ZrNi2Si2 (I4/mmm), -1.5% biaxial strain in the (110) plane | r²SCAN | volume 13.3 Å³/atom; vs experiment: unstrained ZrNi2Si2 (I4/mmm): volume 13.61 Å³/atom (diffraction)
WVTiC3 (P-6) | HSE06 | E_f -0.15 eV/atom